First-principles data

[MS2] rock salt vanadium(III) nitride in Fm-3m, No. 225: E_f = -1.0 eV atom⁻¹; vs lab value: formation enthalpy = -220 kJ/mol
[DFT (PBE)] ordered WS1.5Se0.5 in P3m1, No. 156 (remark: doubtful: it includes the strain energy of another functional's geometry): E_f = -0.7 eV atom⁻¹
[DFT-LDA] Na2NCl in P-6m2, No. 187: E_f = -1.1 eV atom⁻¹
[DFT (PBEsol)] PbCaZr2O6 in P4/mmm: E_f = -2.9 eV atom⁻¹
[DFT (PBEsol)] Pb3Pt2S4Se in Cm, No. 8: E_f = -0.4 eV atom⁻¹
[LAK] TaNiSi4 in F222 (remark: doubtful: it includes the strain energy of another functional's geometry): E_f = 0.1 eV atom⁻¹
[PET-MAD-S 1.6 (machine-learned potential)] TaWN2 in Pmm2, No. 25, Pmm2 order with 33% unlike pairs: E_f = -0.8 eV atom⁻¹
[DFT (PBE)] Al2GaP2As in Imm2, No. 44: E_f = -0.5 eV atom⁻¹
[DFT (PBE)] cubic perovskite lead titanium oxide: E_f = -2.3 eV atom⁻¹; vs lab value: PbTiO3 (P4mm): formation enthalpy = -1194 kJ/mol (298 K, Kubaschewski's thermochemical tables)
[DFT (PBEsol)] Sn2FeNbO6 in P4/mmm, No. 123: E_f = -1.7 eV atom⁻¹
[DFT (PBE)] ordered Sn0.5Ge0.5 in P63/mmc, No. 194: E_f = 0.2 eV atom⁻¹
[MACE-MPA-0 (machine-learned potential)] GeBi2Se2Te2 in Imm2, No. 44: E_f = -0.2 eV atom⁻¹
[r2SCAN+D4] rhombohedral LaCuO3 (remark: doubtful: it includes the strain energy of another functional's geometry): E_f = -2.3 eV atom⁻¹
[TPSS] Ag4Bi in Ccce, No. 68 (remark: doubtful: it includes the strain energy of another functional's geometry): E_f = 0.2 eV atom⁻¹
[optB86b-vdW] SnCdTe2 in R-3m, No. 166 (remark: doubtful: it includes the strain energy of another functional's geometry): E_f = -0.3 eV atom⁻¹
[DFT (PBE)] ordered Ge0.5Sn0.5AlO3 in R3, No. 146: E_f = -2.0 eV atom⁻¹